- HfZr2TiSi4 [#6]: PBE a 5.238 Å, cell parameter along the b axis 3.761 Å, c 6.881 Å, crystal density 6.384 g/cm3, nearest-neighbor distance averaged over all atoms 2.574 Å, β angle of the conventional unit cell 90.47 deg
- GeSSe, sheet, -1% biaxial strain in its plane: PBEsol (remark: doubtful) work function φ 5.76 eV
- Zr2SnPtSe8, 2D sheet, -1.6% uniaxial strain along a shortest lattice vector: LDA valence band maximum below the vacuum level 5.50 eV
- Ba2ZrSnO6 [Fm-3m]: LDA enthalpy of formation -3.16 eV atom⁻¹
- TiSi2O6 [#21]: r2SCAN crystal density 2.371 g/cm3, nearest-neighbor distance averaged over all atoms 1.635 Å, a 5.132 Å, cell parameter along the b axis 9.406 Å, c 5.805 Å, average distance from the Ti site to its 4 nearest neighbors 1.802 Å
- CeTi2Ga2Sb [#99], at 2 GPa: PBE (remark: doubtful) average DOS within approximately ±0.2 eV of the Fermi level 1.643 states/eV per atom
- Ge3Si [#115]: LDA enthalpy of formation 0.01 eV atom⁻¹
- Al2PAs [#160]: AM05 calculated E_g 1.30 eV
- Hf3TiTe8, 2D sheet: PBEsol (remark: doubtful) average DOS within approximately ±0.2 eV of the Fermi level 0.300 states/eV per atom
- Mg3CdZn2Se6 [#156]: PBEsol K_0 53 GPa
- GeSc2SeTe3 [#44]: PBEsol a 5.710 Å, cell parameter along the b axis 5.802 Å, c 11.22 Å, crystal density 5.576 g/cm3, nearest-neighbor distance averaged over all atoms 2.755 Å, smallest first-neighbour distance of germanium 2.590 Å
- bcc cobalt: PBE (remark: doubtful: the cell is unstable against strain in DFT) K_0 203 GPa; vs measured: Co (ε, P63/mmc): bulk modulus 183 GPa (298 K)
- hcp magnesium, +2% biaxial strain in the (0001) plane: PBEsol cell volume per atom 23.2 Å³/atom; vs measured: unstrained Mg (P63/mmc): volume 23.24 Å³/atom (diffraction)
- SiNb2N3 [P-3m1]: MACE-MPA-0 (machine-learned potential) (remark: without LO-TO splitting) ω_max(Γ) 604 cm⁻¹
- silica (SiO2) [#20], +1% biaxial strain in the (001) plane: PBE ΔE vs. the undeformed cell 0.646 meV/atom, average in-plane stress (tensile positive) 0.627 GPa
- Ga3AlN4 [C2/m]: PBEsol (remark: doubtful) average electron effective mass 0.28 mₑ
- TaNb2C3 [#15]: PBE cell volume per atom 11.3 Å³/atom
- MgCd3S2Se2 [#156]: PBEsol a 4.196 Å, c 13.61 Å, crystal density 4.670 g/cm3, nearest-neighbor distance averaged over all atoms 2.535 Å
- Cu2MnPbS4 [#121]: PBEsol enthalpy of formation -0.36 eV atom⁻¹
- MnCoNi [#156]: r2SCAN (remark: doubtful) average DOS within approximately ±0.2 eV of the Fermi level 1.630 states/eV per atom, ⟨v_F⟩ 2.611 10⁵ m/s
- SnSiGe2 [#156]: LDA enthalpy of formation 0.09 eV atom⁻¹
- P-gold(I) bromide, -4.5% uniaxial strain along [100]: r2SCAN+D4 ΔE vs. the undeformed cell 2.811 meV/atom, uniaxial stress σ (positive in tension) -0.731 GPa
- AuGaO2 [#160]: rev-vdW-DF2 enthalpy of formation -0.80 eV atom⁻¹
- Hf2ZrSnS8 [#111], at 5 GPa: LDA calculated E_g 0.60 eV
- PbTiO2Te [#123]: LDA cell volume per atom 17.7 Å³/atom
- CdSiN2 [#156]: optB88-vdW cell volume per atom 12.5 Å³/atom
- zinc metastannate (ZnSnO3) [#12]: PBEsol average electron effective mass 0.17 mₑ
- SiGe [Pmm2], +3% biaxial strain in the (001) plane: PET-MAD-S 1.6 (machine-learned potential) (remark: without LO-TO splitting) ω_max(Γ) 456 cm⁻¹; vs measured: Si0.5Ge0.5 (diamond-type random alloy, Fd-3m): highest zone-centre phonon 490 cm⁻¹ (film, 300 K, Raman scattering)
- LiSbSe2 [#166]: PBEsol a 4.006 Å, c 19.32 Å, crystal density 5.318 g/cm3, nearest-neighbor distance averaged over all atoms 2.797 Å
- CaCoCO2 [#123]: CHGNet 0.3.0 (machine-learned potential) K_0 145 GPa
- Zr2CH [#166]: PBEsol average DOS within approximately ±0.2 eV of the Fermi level 0.489 states/eV per atom, ⟨v_F⟩ 4.287 10⁵ m/s
- trigonal tellurium [#152], -1% biaxial strain in the (0001) plane: PET-MAD-S 1.6+D3(BJ) (machine-learned potential) lowest q = 0 optical phonon frequency ν_opt (minus sign if imaginary) 84.99 cm⁻¹